First-principles data

Calculations on ordered Sc₀.₈Al₀.₂N in No. 71 with hybrid DFT (HSE06) yield a theoretical smallest direct gap of 1.856 eV.

Calculations on alpha-GeTe in R3m with DFT (PBE) yield a lattice constant a of 4.226 Å, a lattice constant c of 10.90 Å, a density of 5.914 g/cm³ and a mean distance to the nearest neighbour of 2.853 Å. Experimentally, it has a = 4.173, c = 10.691 Å (300 K, diffraction) and a density of 6.19 g/cm³ (298 K).

With HSE06@PBE, we obtain for ordered Cd₀.₇₅Zn₀.₂₅Se in No. 156 a theoretical smallest direct gap of 1.504 eV.

Calculations on BaSnS2 in R-3m (on the lattice of PbSnS2) with PET-OMat-S (machine-learned potential) yield an elastic constant C44 of 56.11 GPa, a Poisson's ratio (Hill average) of 0.366, a longitudinal speed of sound in a polycrystal of 4.693 km/s, a transverse speed of sound in a polycrystal of 2.160 km/s and an elastic Debye temperature of 244.5 K. In experiments on unstrained BaSnS2 (monoclinic, P21/c), the Debye temperature is 198 K (powder, calorimetric, heat capacity).

With PBE+D3, we obtain for GeSSe in P3m1 (remark: without LO-TO splitting) a highest zone-center phonon of 349 cm⁻¹.

Calculations on B2 LuAu with DFT (r2SCAN) yield a lattice constant a of 3.508 Å, a density of 14.30 g/cm³, a mean distance to the nearest neighbour of 3.038 Å, a shortest distance from Lu to its first shell of neighbours of 3.038 Å and a longest distance from Lu to its first shell of neighbours of 3.038 Å. When it is measured, a = 3.495 Å (diffraction).

Calculations on zinc-blende ZnS in F-43m (-1.5% biaxial strain in the (001) plane) with BLYP yield an energy relative to the unstrained cell of 2.857 meV/atom and a mean in-plane stress, positive in tension of -1.329 GPa.

Calculations on BaAl₂B₂O₇ in No. 155 (-1.5% biaxial strain in the (0001) plane) with revPBE+D3 yield an electron effective mass of 0.56 electron masses.

Calculations on RhCu₃Al₈ in No. 5 with optB88-vdW (remark: doubtful: it includes the strain energy of another functional's geometry) yield a formation energy of -0.32 eV per atom.

Calculations on Zn2VAsO7 in C2/m with DFT (PBEsol) yield a lattice constant a of 10.68 Å, a lattice constant b of 8.712 Å, a lattice constant c of 6.217 Å, a density of 4.650 g/cm³, a mean distance to the nearest neighbour of 1.779 Å and a β of the conventional cell of 114.4 °.

Calculations on ordered SrZr₀.₅Ti₀.₅O₃ in No. 123 with DFT (PBE) yield an electron effective mass of 0.63 electron masses.

Calculations on RhRu₂Ni in No. 156 with DFT (r2SCAN) yield a density of states within about 0.2 eV of the Fermi level of 1.172 states/eV per atom and a mean Fermi velocity of 3.466 10⁵ m/s.